NbLuC2 in R-3m was studied in DFT (PBEsol), where its volumetric mass density equals 9.859 g cm⁻³, its average nearest-neighbor distance equals 2.273 Å and its unit cell dimension a equals 3.236 Å.
FeCoB in Ima2 was studied in DFT (PBEsol), where its volumetric mass density equals 8.134 g cm⁻³, its average nearest-neighbor distance equals 2.104 Å, its unit cell dimension a equals 4.150 Å, its lattice parameter b equals 4.975 Å, its c-axis length equals 4.967 Å and its mean Fe-site bond distance (CN = 15) equals 2.447 Å.
B2 VRu in Pm-3m (+1% biaxial strain in the (001) plane) was studied in DFT-LDA, where its volumetric mass density equals 9.750 g cm⁻³, its average nearest-neighbor distance equals 2.562 Å, its smallest first-neighbour distance of ruthenium equals 2.562 Å, its longest center-to-vertex distance in the Ru coordination polyhedron equals 2.562 Å and its lattice strain perpendicular to the (001) planes equals -1.234 %.
FeCl2 in C2/m was studied in rev-vdW-DF2 (remark: not the ground state), where its volumetric mass density equals 3.394 g cm⁻³, its average nearest-neighbor distance equals 2.450 Å, its unit cell dimension a equals 6.221 Å, its lattice parameter b equals 3.448 Å, its c-axis length equals 6.168 Å and its conventional unit cell angle β equals 110.4 degrees. As measured, FeCl2 (hexagonal, R-3m) has a density of 3.16 g/cm³ (298 K).
Al2InB3N6 in P-6m2 was studied in r2SCAN+D3(BJ), where its volumetric mass density equals 2.976 g cm⁻³, its average nearest-neighbor distance equals 1.731 Å, its unit cell dimension a equals 2.998 Å, its c-axis length equals 20.45 Å and its mean In-site bond distance (CN = 3) equals 1.731 Å.
Within DFT (PBEsol), zincblende TaC is found to have a volumetric mass density of 11.63 g cm⁻³, an average nearest-neighbor distance of 2.076 Å, a unit cell dimension a of 4.795 Å and a mean Ta-site bond distance (CN = 4) of 2.076 Å. Measurements on TaC (cubic, Fm-3m) find a density of 14.5 g/cm³ (293 K).
TaRb3O8 in I-42m was studied in DFT (PBEsol), where its volumetric mass density equals 4.750 g cm⁻³, its average nearest-neighbor distance equals 1.866 Å, its unit cell dimension a equals 7.051 Å, its c-axis length equals 7.950 Å and its d_avg (Rb site to first-shell neighbours) equals 2.838 Å. Measurements on TaRb3O8 (I-42m) find a = 7.062 Å (single crystal, 293 K, single-crystal X-ray diffraction).
Within DFT (PBEsol), FeSb2 in Pnnm is found to have a volumetric mass density of 8.585 g cm⁻³, an average nearest-neighbor distance of 2.525 Å, a unit cell dimension a of 5.776 Å, a lattice parameter b of 6.428 Å, a c-axis length of 3.119 Å and a mean Fe-site bond distance (CN = 6) of 2.542 Å. Experimentally, it has a density of 8.27 g/cm³ (marcasite, from X-ray cell) and a = 5.833, b = 6.538, c = 3.197 Å (diffraction, on the paper's own axes).